1. Hg2Mg5S4Se3 (R3m), +4.5% biaxial strain in the (11-20) plane, other dimensions held: DFT-r2SCAN theoretical band gap 0.44 eV
2. Ga2BN3 (Imm2, No. 44): revTPSS hole effective mass (harmonic mean over directions) 0.452 m₀
3. Mn5Si2Al (I4/mmm, No. 139): MACE-MPA-0 (machine-learned potential) average volume per atom 11.3 Å3/atom
4. wurtz-stannite MgCu2SiS4, -0.75% equibiaxial strain in (100): DFT-r2SCAN average volume per atom 18.4 Å3/atom; vs experimental value: unstrained MgCu2SiS4 (Pmn21): volume = 18.83 Å³/atom (293 K, diffraction)
5. H8N2ClF (F-43m, No. 216), at 7.5 GPa: BEEF-vdW theoretical band gap 6.38 eV
6. Ir7Zn (Fm-3m, No. 225): GFN1-xTB (tight binding) (remark: without LO-TO splitting) highest Γ-point phonon frequency 145 1/cm
7. C8H28F6N2O4V2 (P-1, No. 2), at 0.5 GPa: HSE06+D3(BJ) theoretical band gap 4.51 eV
8. 3R-molybdenum diselenide (R3m, No. 160): HSE06+D3 average volume per atom 20.1 Å3/atom
9. BeFe2Si (Fm-3m, No. 225): PBEsol+SOC DOS within ~0.2 eV of EF 0.935 states/eV per atom, maximum local spin moment 0.556 μ_B, highest atom-resolved orbital moment mL in absolute value 0.027 μ_B
10. MoBr4 (molybdenum tetrabromide) (C2/m, No. 12), uniaxially strained by +0.8% along [001]: r2SCAN+rVV10 magnetic moment 0.20 μB/atom
11. PtAg15 (P-6m2, No. 187): r2SCAN+SOC average volume per atom 17.1 Å3/atom
12. K2SI3Br3 (Fmm2, No. 42), +1.6% equibiaxial strain in (001): DFT-PBEsol average volume per atom 33.7 Å3/atom
13. Sr2CdGeN (P21/m), -2% biaxial strain in the (001) plane: DFT-r2SCAN maximum first-shell Cd–neighbour separation r_max 2.162 Å, lattice strain Δd/d0 of the (001) planes 1.502 %
14. C2Cl4N3As (Cmcm, No. 63): rVV10 average volume per atom 19.7 Å3/atom
15. HfVSn2S8 (P3m1, No. 156), +0.5% equibiaxial strain in (0001): MVS magnetic moment 0.08 μB/atom
16. AlB2-type plutonium diboride: DFT-r2SCAN (remark: not the ground state) DOS within ~0.2 eV of EF 0.996 states/eV per atom, average Fermi velocity 2.428 10⁵ m/s, spin polarization near the Fermi level 54.25 %, maximum local spin moment 4.153 μ_B